Simulation summary

- monoclinic C5H4 [#12]: r2SCAN+rVV10 volume 5.8 Å³/atom
- monoclinic K4AgPbBi2 [#6]: r2SCAN+rVV10 volume 36.6 Å³/atom
- orthorhombic Li2MgGeS4 [#31]: DFT (r2SCAN) volume 20.8 Å³/atom
- monoclinic mercurous tungstate [#15]: DFT (r2SCAN) volume 21.0 Å³/atom
- Li2SrGe [Pmmn]: hybrid DFT (HSE06) volume 23.0 Å³/atom
- trigonal Li2Cd2W2O9 [#165]: DFT (r2SCAN) volume 11.8 Å³/atom
- Th2GeN6Te [R-3]: DFT (r2SCAN) volume 12.4 Å³/atom
- CsYCdSe3 [Cmcm]: DFT (r2SCAN) volume 32.1 Å³/atom; vs lab value: volume = 30.91 Å³/atom (153 K, diffraction)
- tetragonal NaSn4 [#87]: DFT (r2SCAN) volume 28.3 Å³/atom
- AgBiS2 [C2/m]: DFT (r2SCAN) volume 22.9 Å³/atom; vs lab value: AgBiS2 (P-3m1): volume = 22.79 Å³/atom (diffraction)
- zircon-type scandium arsenate [#141]: r2SCAN+D4 volume 11.4 Å³/atom
- tetragonal KAlSiO4 [#82]: DFT (r2SCAN) volume 15.2 Å³/atom; vs lab value: KAlSiO4 (P63): volume = 14.32 Å³/atom (diffraction)
- LiLuO2 [I41/amd]: hybrid DFT (HSE06) volume 12.0 Å³/atom
- rhombohedral TiWMoC3 [#160]: DFT (r2SCAN) volume 10.3 Å³/atom
- trigonal NaBa2N [#164]: r2SCAN+rVV10 volume 35.9 Å³/atom
- tetragonal LiPdH [#99]: DFT (r2SCAN) volume 9.8 Å³/atom
- LiZnGaO3 [Cmc21]: hybrid DFT (HSE06) volume 11.1 Å³/atom
- cubic Ti3Tc [#225]: DFT (r2SCAN) volume 16.0 Å³/atom
- orthorhombic VReCo2B2 [#31]: DFT (r2SCAN) volume 9.5 Å³/atom
- tetragonal Sr2Ca3Ge3 [#121]: DFT (r2SCAN) volume 29.6 Å³/atom
- monoclinic BaGa4O7 [#15]: r2SCAN+rVV10 volume 14.8 Å³/atom
- tetragonal LiAg3 [#139]: DFT (r2SCAN) volume 16.6 Å³/atom
- trigonal BaSr2Br5Cl [#156]: DFT (r2SCAN) volume 34.5 Å³/atom
- orthorhombic Ca3GaAs3 [#62]: DFT (r2SCAN) volume 24.6 Å³/atom
- hexagonal potassium bromide [#194], NM calculation: DFT (r2SCAN) volume 44.9 Å³/atom; vs lab value: KBr (Fm-3m): volume = 35.94 Å³/atom (diffraction)
- Y4GaGe2 [I-42d]: DFT (r2SCAN) volume 24.9 Å³/atom
- hexagonal tantalum ditelluride [#194]: DFT-LDA volume 24.8 Å³/atom; vs lab value: TaTe2 (C2/m): volume = 26.32 Å³/atom (diffraction)
- hexagonal Rh3InSnSb [#187]: DFT (r2SCAN) volume 19.4 Å³/atom
- rhombohedral Ca3Ni7B2 [#166]: DFT (r2SCAN) volume 13.2 Å³/atom; vs lab value: volume = 13.71 Å³/atom (diffraction)
- monoclinic CsPdSe2 [#12]: r2SCAN+rVV10 volume 30.7 Å³/atom
- jagüéite (Cu2Pd3Se4): DFT (r2SCAN) volume 17.8 Å³/atom
- tetragonal Ta5O11 [#115]: r2SCAN+rVV10 volume 12.7 Å³/atom